brannerite-type V2ZnO6 (201), O-terminated, with O beneath, from the bulk band edges by HSE06 -> ionisation energy 9.49 eV
FeAsS [P21/c], N on S's site by r2SCAN with HSE06 band edges (remark: further charges may be stable) -> emission bandwidth at 300 K for hole capture by a center of charge -1 0.24 eV
GaBiCa2O6 [P21/c], nitrogen atom occupying an oxygen lattice site, 4e site (0.36, 0.21, 0.05) by r2SCAN with HSE06 band edges -> zero-phonon energy for hole capture at a centre of charge -1 2.32 eV, relaxation energy E_rel (hole capture, initial charge -1) 0.78 eV, average phonon energy for hole capture in charge state -1 51 meV, lower limit of the Huang-Rhys parameter for hole capture at q = -1 15.4, classical NMP hole-capture barrier (initial charge state -1) 0.77 eV, emission peak energy for radiative hole capture in charge state -1 1.54 eV
Nb4O5 [P42/nmc], neutral niobium-site vacancy, Nb-rich by r2SCAN -> unrelaxed E_form 5.80 eV, change in total magnetization 1 Bohr magnetons
PtLaCl [R-3m] by r2SCAN+rVV10 -> E_exfol 15.0 meV/Å^2, exfoliation energy 40 meV per atom, monolayer ionization energy 5.31 eV
olivine-type Mg2SiSe4, phosphorus atom occupying a silicon lattice site by r2SCAN with HSE06 band edges (remark: further charges may be stable) -> zero-phonon energy for hole capture at a centre of charge -1 1.69 eV, relaxation energy E_rel (hole capture, initial charge -1) 0.89 eV, average phonon energy for hole capture in charge state -1 16 meV, lower limit of the Huang-Rhys parameter for hole capture at q = -1 54.2, classical NMP hole-capture barrier (initial charge state -1) 0.18 eV, emission peak energy for radiative hole capture in charge state -1 0.80 eV
baddeleyite-type HfO2, defect pair of a fluorine atom occupying an oxygen lattice site and a hafnium-site vacancy by r2SCAN (remark: the host may rearrange around F_O–v_Hf(0); the host may rearrange around F_O–v_Hf(-1)) -> (0/1-) level relative to the valence band maximum 0.98 eV
cubic CaF2, defect pair of a lanthanum atom occupying a calcium lattice site and a fluorine interstitial by HSE06 -> (1+/0) level relative to the valence band maximum 1.22 eV, (1+/0) level's depth below the conduction band minimum 8.23 eV
Sc0.733Ti0.267N [Fm-3m], random alloy by r2SCAN (remark: Its Ti was calculated without spin, though such an ion may have a moment. In our three tests the state with spin was the lower, so these values may be a wrong state's) -> mean nearest-neighbor Sc–N bond distance 2.22 Å, mean nearest-neighbor Ti–N bond distance 2.17 Å
3R-NbS2 by r2SCAN+rVV10 -> shortest Nb–S bond length 2.48 Å
monoclinic ZrO2, defect pair of a calcium atom occupying a zirconium lattice site and a silicon atom occupying a zirconium lattice site by HSE06 (remark: some electrons of Ca_Zr–Si_Zr(-3) may be the host's own) -> net spin moment at charge -3 1 Bohr magnetons
C6H6Cl2FeN2S2 (201) [C2/c], H-terminated, with H, C, C (out of CCl), Cl (out of CCl), H, S, N and FeC2 beneath by r2SCAN+rVV10 -> calculated surface band gap 0.92 eV
ZnNaPO4 [P21/c], fluorine atom occupying an oxygen lattice site, 4e site (0.42, 0.17, 0.07) by HSE06 -> (1+/1-) level relative to the valence band maximum 4.14 eV, (1+/1-) level's depth below the conduction band minimum 1.73 eV
Sr2YIrO6 [P21/c], (010) surface, ending in O over O and Sr by r2SCAN -> magnetization integrated within the sphere around each topmost Ir atom 0.73 Bohr magnetons
Rh2Ta [Pnma], Rh/Ta site exchange, charge: 0 by r2SCAN -> ΔE for site exchange of a nearby atom pair 2.35 eV
hP12-WB2 [P63/mmc], dilute Zr solute on W's site by r2SCAN (remark: with a chemical potential of -0.51 eV for the replaced atom) -> solution energy relative to the elemental solute -1.52 eV
TiBaOF4 (010) [Pbcm], terminated by 3 F, with Ba beneath, from the bulk band edges by HSE06 -> electron affinity (EA) 2.41 eV
orthorhombic SnSrO3 [Pnma] by r2SCAN -> shortest Sn–O bond length 2.06 Å, shortest Sr–O bond length 2.52 Å
FeCuSb [P4/nmm], neutral Sb vacancy, Sb-rich by r2SCAN (remark: ends as Cu on Sb's site beside a vacancy of Cu) -> energy of formation 1.39 eV
NbLi7O6 [R3], magnesium atom occupying a lithium lattice site, at (0, 0, 0) on Wyckoff site 3a, growth optimized to form this defect by r2SCAN with HSE06 band edges (remark: further charges may be stable; The perfect crystal gains by a distortion that a defect or a carrier set off in another calculation, so it is probably unstable at 0 K, and these numbers are for the undistorted form) -> midgap formation energy -0.76 eV
MnRb3H5 (101) [I4/mcm], terminated by a half-occupied layer of H, with H and Rb beneath by r2SCAN -> magnetization integrated within the sphere around each topmost Mn atom 3.42 Bohr magnetons
ScS [P63/mmc] by r2SCAN -> formation enthalpy -2.12 eV per atom; vs expt.: ScS (Fm-3m): formation enthalpy = -413 kJ/mol (powder, 298 K, mass-loss Knudsen effusion)
AlAgTeS (101) [I212121], Ag-terminated, with S beneath, from the bulk band edges by HSE06 -> ionisation energy 5.89 eV
Mg4MnTe4Se [I-4], (110) surface, ending in half a plane of Mn over Te, from the bulk band edges by r2SCAN+rVV10 -> electron affinity (EA) 4.23 eV